Computed values

At the DFT (r2SCAN) level, Li2Zn2InGaP4 [Pmm2] shows a formation energy of -0.54 eV/atom. At the DFT (r2SCAN) level, ScSe2Te2Y [P21/c, monoclinic] shows a bulk modulus of 38 GPa. At the DFT (PBEsol) level, BIn3Zr5 [P63/mcm, hexagonal] shows a density of 7.49 g/cm³, an energy above competing phases of 3 meV/atom and a states at Fermi level of 0.65 per eV per atom. According to a learned potential, on a structure that the potential relaxed and DFT didn't, LiN3V2 [P63/mmc, hexagonal] has a volume by a learned potential, on a structure that it relaxed and DFT didn't of 8.57 Å³ per atom, a formation energy by a learned potential, on a structure that it relaxed and DFT didn't of -0.816 eV per atom and an energy above rivals by a learned potential, on a structure that it relaxed and DFT didn't of 174 meV per atom. At the DFT (r2SCAN) level, CdSb3Zn2 [P21/c, monoclinic] shows a formation energy of -0.07 eV/atom. At the DFT (r2SCAN) level, O8Sn3Zr [Pmn21, orthorhombic] shows a lattice thermal conductivity in its best direction at 300 K by the Boltzmann equation in r2SCAN of 33.88 W/(m K) and a ratio of the lattice thermal conductivity to the linear expansion at 300 K in r2SCAN of 7.63 MW/m. At the DFT (r2SCAN) level, FeB-type SiZr (spin-orbit: if heavy) shows a phonon-limited resistivity at 300 K along the best direction of 19.03 μΩ cm, a ratio of the highest to the lowest resistivity by direction of 1.07, a phonon-limited resistivity at 77 K by Ziman's formula in r2SCAN, with any correction for spin-orbit coupling of 1.94 μΩ cm, a rise of the phonon-limited resistivity with temperature at 300 K in r2SCAN, with any correction for spin-orbit coupling of 0.402 % per K, a Drude lifetime of the electrons at 300 K in r2SCAN, with any correction for spin-orbit coupling of 30.6 fs and a plasma energy in r2SCAN, with any correction for spin-orbit coupling of 2.85 eV. According to DFT (r2SCAN), CsCuS2 [Cmcm, orthorhombic] has a bulk modulus of 17 GPa. According to r²SCAN+rVV10, ordered Mg0.125Cd0.875Te2 [P-1, triclinic] has a density of 6.45 g/cm³, an energy above competing phases of 37 meV/atom and a cohesive energy of 2.47 eV/atom. According to DFT (r2SCAN), PbS2Sn [R3m, rhombohedral] has a shear modulus of 17 GPa and a Young's modulus of 45 GPa. At the DFT (PBEsol) level, LiSr3CeMgCd4As7 [R3m] shows a formation energy of -0.80 eV/atom. According to DFT (r2SCAN), the (20-23) face of ordered Hf0.5Zr0.5B2 [P6/mmm, hexagonal] has a surface energy of 3.32 J/m2. According to DFT (r2SCAN), KNa5O8P2 [P21, monoclinic] has a volume of 14.1 Å³/atom. According to DFT (r2SCAN), Sc2ZrN2 [Immm] has a density of 4.88 g/cm³, an energy above competing phases of 70 meV/atom and a states at Fermi level of 0.51 per eV per atom. At the DFT (r2SCAN) level, RbPd2P2 [Cmcm] shows a volume of 23.6 Å³/atom. At the hybrid DFT (HSE06) level, NaLiBe2As2 [P4/nmm] shows a calculated least direct gap of 1.76 eV. According to hybrid DFT (HSE06), tetragonal CaO4W has a volume of 13.2 Å³/atom. Measurements on it find a volume of 13.03 Å³/atom (diffraction). At the hybrid DFT (HSE06) level, Nb2O6Pb [C2/c, monoclinic] shows a lattice thermal conductivity in HSE06 at 300 K in the best direction of 3.54 W/(m K). At the Eliashberg theory (on r²SCAN's linear response, with PBEsol's spin-orbit correction) level, InTe [Fm-3m, cubic] (spin-orbit: if heavy) shows a superconducting temperature by isotropic Eliashberg theory in r2SCAN, with any correction for spin-orbit coupling of 3.3 K, a superconducting temperature by anisotropic Eliashberg theory in r2SCAN, with any correction for spin-orbit coupling of 3.3 K, an electron-phonon coupling λ of 0.78, a logarithmic mean energy of the phonons that couple of 8.2 meV, a Sommerfeld coefficient γ in r2SCAN, with any correction for spin-orbit coupling of 3.71 mJ/(mol K²) and a London penetration depth without defects in r2SCAN, with any correction for spin-orbit coupling of 40 nm. As measured, it has an electron–phonon coupling constant of 0.63 (cubic rocksalt, by McMillan's formula, specific heat with McMillan formula). At the HSE06, without spin-orbit coupling level, 2H-AlN (wavelength: 193, thickness: 2000, diameter: 80, bias: 5, gap: HSE06, bands: semilocal) shows a calculated band gap in the photodiode of 5.60 eV. According to DFT (r2SCAN), AsSn2Te [R-3m, rhombohedral] has an energy above competing phases of 52 meV/atom and a states at Fermi level of 0.56 per eV per atom. At the DFT (r2SCAN) level, the (110) face of Be2C4Hf3 [Pnnm, orthorhombic] shows a work function of 3.47 eV. At the DFT (PBEsol) level, Ge3In3Li2 [Imm2, orthorhombic] shows a density of 5.27 g/cm³, an energy above competing phases of 50 meV/atom and a states at Fermi level of 0.27 per eV per atom. According to r²SCAN+U, O6Pb2Ti [P42/mnm, tetragonal] has a shear modulus of 71 GPa and a Young's modulus of 188 GPa. According to DFT (r2SCAN), AsSY [Pnma, orthorhombic] has a formation energy of -1.70 eV/atom. According to DFT (r2SCAN), HLi2Mo6N9 [P3m1, trigonal] has a volume of 9.5 Å³/atom. At the HSEsol level, CrSe2Zn [P-4m2, tetragonal] shows a volume of 22.9 Å³/atom. At the r²SCAN+rVV10 level, BaI2O6 [P21/c, monoclinic] shows a shear modulus of 13.1 GPa and a Young's modulus of 33.2 GPa. According to hybrid DFT (HSE06), GaAlF6 [R-3] (temperature: 300) has a lattice thermal conductivity in its best direction at 300 K by the Boltzmann equation in HSE06 of 10.34 W/(m K), a mean lattice thermal conductivity with one isotope of each element at 300 K by the Boltzmann equation in HSE06 of 8.73 W/(m K), a share of the heat-carrying phonons' scattering that is by four-phonon collisions at 300 K by the Boltzmann equation in HSE06 of 9.3 %, a free path beyond which half of the heat is carried at 300 K by the Boltzmann equation in HSE06 of 9.5 nm, a lattice thermal conductivity along a at 300 K by the Boltzmann equation in HSE06 of 7.90 W/(m K) and a lattice thermal conductivity along b at 300 K by the Boltzmann equation in HSE06 of 7.90 W/(m K). At the r²SCAN+rVV10 level, the (110) face of AsMoNb2Sb2Te4 [I-42m, tetragonal] (remark: may be polar) shows a surface energy of 1.06 J/m2. At the DFT (r2SCAN) level, parawollastonite (CaO3Si) [P21/c, monoclinic] shows a formation energy of -3.28 eV/atom. Experiment gives CaO3Si (P-1) a formation enthalpy of -1635 kJ/mol (298 K, Kubaschewski's thermochemical tables). At the r²SCAN+rVV10 level, GeSbTe3 [R-3] shows a volume of 32.7 Å³/atom.